DFT (PBEsol) gives BiLi₃As₂Cl₂ [Fmm2] (at 3 GPa) a mean atomic volume of 19.1 Å³/atom. rev-vdW-DF2 gives PdSeS [Pca2₁] (+3% uniaxial strain along [010]) a mean atomic volume of 20.6 Å³/atom. EAM (force field) predicts that NiPtCo₂ [Cmmm] has a mean atomic volume of 11.8 Å³/atom. PBE+D3(BJ) predicts that TiMoS4 [P-6m2] has a mean atomic volume of 17.7 Å³/atom. GFN1-xTB (tight binding) predicts that TaNb3Se8 [P2/m] (+1.5% biaxial strain in the (100) plane) has a mean atomic volume of 18.8 Å³/atom. DFT (PBEsol) predicts that Cu3PS4 [Pc] has a mean atomic volume of 17.4 Å³/atom. As measured, Cu3PS4 (Pmn21) has a volume of 17.52 Å³/atom (diffraction). DFT (PBEsol) gives ordered AlP₀.₂₅As₀.₇₅ [Pmm2] a mean atomic volume of 22.3 Å³/atom. MACE-MPA-0 (machine-learned potential) gives HfN [P6₃/mmc] a mean atomic volume of 12.0 Å³/atom. Measurements on HfN (Fm-3m) find a volume of 11.53 Å³/atom (diffraction).